Simulation summary

| Crystal | Symmetry | Case | experimental value | Functional | Remark | Result |
|---|---|---|---|---|---|---|
| GaAlNP | P3m1, trigonal | V_Al^0 defect (next to 3 N), 36-atom simulation cell, with respect to the elemental phases | - | MACE-MPA-0 (machine-learned potential) | - | defect formation energy 3.73 eV |
| rutile tin dioxide | P4_2/mnm, tetragonal | (1 0 0) slab, t_film = 7.2 Å | bulk SnO2 (P42/mnm): band gap 3.6 eV (300 K, optical) | HSE06@PBE | - | calculated band gap 2.86 eV |
| BaSrZrTiO6 | Pmmm, orthorhombic | - | - | mBJ | - | calculated band gap 3.23 eV |
| Rb2FBr | P4/mbm, tetragonal | - | - | r2SCAN | - | mean electronic relative permittivity 2.354 |
| HgZn3S4 | Cm | (010) surface, 3.9 Å film | - | PBEsol | - | ionization energy 6.18 eV |
| WSSe | - | neutral Se vacancy in a sheet, 36-atom cell, from the pure elements | - | PBE | doubtful: it includes the strain energy of another functional's geometry | defect formation energy 2.39 eV |
| Al2InGaP3As | Cm, monoclinic | Cd_Al defect (next to 2 As and 2 P), 1 out of 12 | - | PBE | - | substitution energy 1.83 eV |
| Ta3Nb2C5 | C2/m, monoclinic | Ta_Nb^0 defect, 30-atom supercell | - | PBE | - | density of states within about 0.4 eV of the Fermi level 0.324 states/eV per atom |
| LaSi | Cmcm | (100) surface, 9.2 Å film | - | r2SCAN | doubtful: it includes the strain energy of another functional's geometry | surface energy 1.32 J/m2 |
| hafnia | - | (001) surface slab, around 8 Å in thickness | - | PBE | - | ionization energy 5.22 eV |
| Cd3S2Te | P3m1, trigonal | O_i^0 defect, -3% biaxial strain in the (0001) plane of the ordered structure, 24-atom supercell, referenced to the pure elements | - | SevenNet-l3i5 (machine-learned potential) | - | defect formation energy 0.58 eV |
| hafnium germanate | I4_1/a, tetragonal | N_O defect, 1 out of 16 | - | PBEsol | - | substitution energy 4.82 eV |
| PtSeTe | P3m1, trigonal | P_Se defect, dopant: P, 16.7% | - | rev-vdW-DF2 | - | density of states within about 0.4 eV of the Fermi level 0.312 states/eV per atom |
| TaNbO5 | P2/m | Zr substituting for Ta, 1 in 4 | - | r2SCAN | - | lattice constant a 3.866 Å; lattice constant b 7.722 Å; lattice constant c 6.795 Å; mean distance from the doped site to its 6 nearest neighbours 2.084 Å; change in volume per atom 1.495 % |
| YTaSi2 | Pmc2_1, orthorhombic | - | - | SevenNet-0 (machine-learned potential) | - | shear modulus (Hill average) 59.90 GPa; Young's modulus (Hill average) 158.6 GPa; Poisson's ratio (Hill average) 0.324 |
| WVS4 | P-6m2, hexagonal | v_W^0 defect, 24-atom supercell | - | LDA | - | density of states within about 0.4 eV of the Fermi level 0.703 states/eV per atom; spin polarisation near the Fermi level -1.65 %; net spin moment of the cell 1.179 μB; largest spin moment on one atom 0.268 μB |